Computed values

With hybrid DFT (HSE06), we obtain for WO3 in #46 a calculated minimum direct band gap of 3.00 eV. Experiment gives WO3 (P21/c) a smallest direct gap of 3.5 eV (direct optical gap, photoelectrochemical).
Calculations on ZnSb2 in #136 with hybrid DFT (HSE06) yield a calculated minimum direct band gap of 1.00 eV.
Calculations on Sc(CN2)F in #47 with hybrid DFT (HSE06) yield a calculated minimum direct band gap of 4.06 eV.
Calculations on KLaSnSe4 in #4 with DFT (r2SCAN) yield a calculated minimum direct band gap of 2.20 eV.
Calculations on ScAuGe in F-43m with DFT (r2SCAN) yield a calculated minimum direct band gap of 1.00 eV.
Calculations on CICl3 in #160 with r²SCAN+D4 yield a calculated minimum direct band gap of 2.60 eV.
Calculations on PbSnO3 in #161 with hybrid DFT (HSE06) yield a calculated minimum direct band gap of 3.61 eV. Experimentally, PbSnO3 (Fd-3m) has a band gap of 2.8 eV (powder, UV-vis diffuse reflectance).
With hybrid DFT (HSE06), we obtain for InAsF6 in #148 a calculated minimum direct band gap of 4.95 eV.
With DFT (r2SCAN), we obtain for LaTiTaO6 in #19 a calculated minimum direct band gap of 3.54 eV.
Calculations on BaPbZr2O6 in #146 with hybrid DFT (HSE06) yield a calculated minimum direct band gap of 5.06 eV.
Calculations on PtI2 in #62 with hybrid DFT (HSE06) yield a calculated minimum direct band gap of 2.18 eV.
With hybrid DFT (HSE06), we obtain for GaAsO4 in #82 a calculated minimum direct band gap of 6.03 eV.